1. trigonal Se (space group P3₁21), ε_biax = +1.6% in the (112̄0) plane: r2SCAN+D3(BJ) length of lattice vector c 5.102 Å, density ρ 4.801 g/cm^3, nearest-neighbor distance averaged over all atoms 2.388 Å, shortest bond length from Se to its first coordination sphere 2.387 Å, maximum first-shell bond length around selenium 2.391 Å, strain component in the direction normal to (112̄0) -2.022 %; vs lab value: unstrained Se (grey, hexagonal (A8), P3121): a = 4.364, c = 4.959 Å (293 K); unstrained Se (hexagonal (metallic), P3121): density 4.79 g/cm³
2. Ag1 F6 Rb1 Si1 (space group P312): DFT-r2SCAN (remark: doubtful: two programs disagree under PBEsol) length of lattice vector c 5.383 Å
3. InGeCrF6 (space group P3), -1.5% uniaxial strain along [11-20]: rVV10 (remark: doubtful) length of lattice vector c 5.279 Å, shortest bond length from Ge to its first coordination sphere 2.033 Å, maximum first-shell bond length around germanium 2.045 Å
4. Ca1 I4 Tl2 (space group C2/m), -3.6% uniaxial deformation along [010]: DFT-PBEsol (remark: doubtful) length of lattice vector c 9.370 Å
5. Cs2 H5 K1 O1 Zr1 (space group I4mm), +0.5% uniaxial deformation along [100]: DFT-r2SCAN length of lattice vector c 9.549 Å, density ρ 3.338 g/cm^3, nearest-neighbor distance averaged over all atoms 2.317 Å, shortest bond length from Cs to its first coordination sphere 3.238 Å, maximum first-shell bond length around cesium 3.472 Å, average transverse strain -0.117 %
6. L10 TaIr, +0.5% uniaxial deformation along [100]: DFT-r2SCAN length of lattice vector c 3.837 Å, density ρ 19.52 g/cm^3, nearest-neighbor distance averaged over all atoms 2.796 Å, shortest bond length from Ta to its first coordination sphere 2.796 Å, maximum first-shell bond length around tantalum 2.886 Å, average transverse strain -0.133 %
7. BiGaF6 (space group R-3), +1% biaxial strain in the (11-20) plane: DFT-HSE06 length of lattice vector c 14.53 Å, density ρ 4.846 g/cm^3, nearest-neighbor distance averaged over all atoms 1.944 Å, shortest bond length from Bi to its first coordination sphere 2.266 Å, maximum first-shell bond length around bismuth 2.269 Å, strain component in the direction normal to (112̄0) 0.038 %
8. ordered KI₀.₂₅Cl₀.₂₅Br₀.₅ (space group I4̄): DFT-PBEsol (remark: doubtful) length of lattice vector c 14.21 Å
9. Pb2TaO4 (space group I4/mmm), at 2 GPa: DFT-r2SCAN (remark: doubtful: two programs disagree under PBEsol) length of lattice vector c 13.30 Å
10. C1 V2 Zn2 (space group R3̄m): DFT-r2SCAN (remark: doubtful: two programs disagree under PBEsol) length of lattice vector c 26.50 Å
11. Cs1 F5 Pb2 (space group I4/mmm), -0.8% uniaxial deformation along [100]: DFT-r2SCAN length of lattice vector c 13.86 Å, density ρ 6.909 g/cm^3, nearest-neighbor distance averaged over all atoms 2.448 Å, shortest bond length from Pb to its first coordination sphere 2.323 Å, maximum first-shell bond length around lead 2.403 Å, average transverse strain 0.226 %
12. D022 VPt₃, ε_biax = +2% in the (100) plane: DFT-r2SCAN length of lattice vector c 8.062 Å, density ρ 17.62 g/cm^3, nearest-neighbor distance averaged over all atoms 2.728 Å, shortest bond length from Pt to its first coordination sphere 2.728 Å, maximum first-shell bond length around platinum 2.833 Å, strain component in the direction normal to (100) -2.198 %; vs lab value: unstrained VPt3 (I4/mmm): a = 3.861, c = 7.824 Å (diffraction)
13. TiO (space group P-62m), -2.4% biaxial strain in the (10-10) plane: DFT-r2SCAN length of lattice vector c 2.800 Å, density ρ 5.333 g/cm^3, nearest-neighbor distance averaged over all atoms 1.989 Å, shortest bond length from Ti to its first coordination sphere 1.942 Å, maximum first-shell bond length around titanium 2.082 Å, strain component in the direction normal to (101̄0) 1.753 %; vs lab value: unstrained TiO (Fm-3m): density 4.92 g/cm³ (crystal contains vacancies, below X-ray density, mass and volume); unstrained TiO (P-62m): a = 4.994, c = 2.877 Å (single crystal, X-ray diffraction)
14. CsBrF2 (space group R-3m): DFT-HSE06 (remark: doubtful: two programs disagree under PBEsol) length of lattice vector c 18.47 Å
15. MgHgS2 (space group P-4m2), -1% uniaxial strain along [100]: DFT-r2SCAN length of lattice vector c 5.755 Å, density ρ 4.960 g/cm^3, nearest-neighbor distance averaged over all atoms 2.476 Å, shortest bond length from S to its first coordination sphere 2.445 Å, maximum first-shell bond length around sulfur 2.566 Å, average transverse strain 0.377 %
16. famatinite Cu₃SbS₄, +2% uniaxial deformation along [100]: DFT-r2SCAN length of lattice vector c 10.66 Å, density ρ 4.702 g/cm^3, nearest-neighbor distance averaged over all atoms 2.310 Å, shortest bond length from Cu to its first coordination sphere 2.289 Å, maximum first-shell bond length around copper 2.301 Å, average transverse strain -0.774 %; vs lab value: unstrained Cu3SbS4 (famatinite, I-42m): density 4.66 g/cm³ (calculated from X-ray cell); unstrained Cu3SbS4 (tetragonal famatinite, I-42m): a = 5.384, c = 10.762 Å (ceramic, 300 K, powder XRD)
17. Ba5 In1 (space group P4/mmm), ε_biax = +2.4% in the (100) plane: DFT-r2SCAN length of lattice vector c 18.66 Å, density ρ 3.713 g/cm^3, nearest-neighbor distance averaged over all atoms 4.003 Å, shortest bond length from Ba to its first coordination sphere 3.690 Å, maximum first-shell bond length around barium 4.866 Å, strain component in the direction normal to (100) -0.685 %
18. As4 B4 In1 N1 (space group R3m), ε_biax = -2.4% in the (101̄0) plane: DFT-r2SCAN length of lattice vector c 41.15 Å, density ρ 5.742 g/cm^3, nearest-neighbor distance averaged over all atoms 1.942 Å, shortest bond length from B to its first coordination sphere 1.527 Å, maximum first-shell bond length around boron 2.083 Å, strain component in the direction normal to (101̄0) 0.937 %
19. Cl6 In1 Sc1 Tl2 (space group R3), -1.5% uniaxial deformation along [11̄00]: DFT-PBEsol length of lattice vector c 18.65 Å, density ρ 4.250 g/cm^3, nearest-neighbor distance averaged over all atoms 2.664 Å, shortest bond length from Tl to its first coordination sphere 3.127 Å, maximum first-shell bond length around thallium 3.236 Å, average transverse strain 0.798 %
20. La2 Mn2 O3 Te2 (space group I4/mmm), ε_biax = -1.6% in the (100) plane: DFT-HSE06 length of lattice vector c 20.44 Å, density ρ 6.461 g/cm^3, nearest-neighbor distance averaged over all atoms 2.397 Å, shortest bond length from La to its first coordination sphere 2.367 Å, maximum first-shell bond length around lanthanum 2.408 Å, strain component in the direction normal to (100) 1.205 %
21. Al1 In1 O3 (space group R3m), ε_biax = -2.4% in the (112̄0) plane: DFT-r2SCAN length of lattice vector c 17.51 Å, density ρ 5.927 g/cm^3, nearest-neighbor distance averaged over all atoms 1.904 Å, shortest bond length from O to its first coordination sphere 1.844 Å, maximum first-shell bond length around oxygen 1.882 Å, strain component in the direction normal to (112̄0) 2.505 %
22. ordered Cs₀.₂₅K₀.₂₅Rb₀.₅MgP (space group I4mm), ε_biax = +2% in the (100) plane: DFT-r2SCAN length of lattice vector c 16.42 Å, density ρ 2.788 g/cm^3, nearest-neighbor distance averaged over all atoms 2.927 Å, shortest bond length from Rb to its first coordination sphere 3.485 Å, maximum first-shell bond length around rubidium 4.524 Å, strain component in the direction normal to (100) -0.584 %
23. ordered GaAs₀.₂₅P₀.₂₅Sb₀.₅ (space group I4̄), +1% uniaxial deformation along [100]: DFT-HSE06 length of lattice vector c 11.62 Å, density ρ 5.195 g/cm^3, nearest-neighbor distance averaged over all atoms 2.468 Å, shortest bond length from Ga to its first coordination sphere 2.397 Å, maximum first-shell bond length around gallium 2.652 Å, average transverse strain -0.292 %
24. Al1 Lu1 O6 Y2 (space group R3̄), ε_biax = -2% in the (101̄0) plane: DFT-r2SCAN length of lattice vector c 13.07 Å, density ρ 6.726 g/cm^3, nearest-neighbor distance averaged over all atoms 1.987 Å, shortest bond length from Lu to its first coordination sphere 2.155 Å, maximum first-shell bond length around lutetium 2.183 Å, strain component in the direction normal to (101̄0) 1.201 %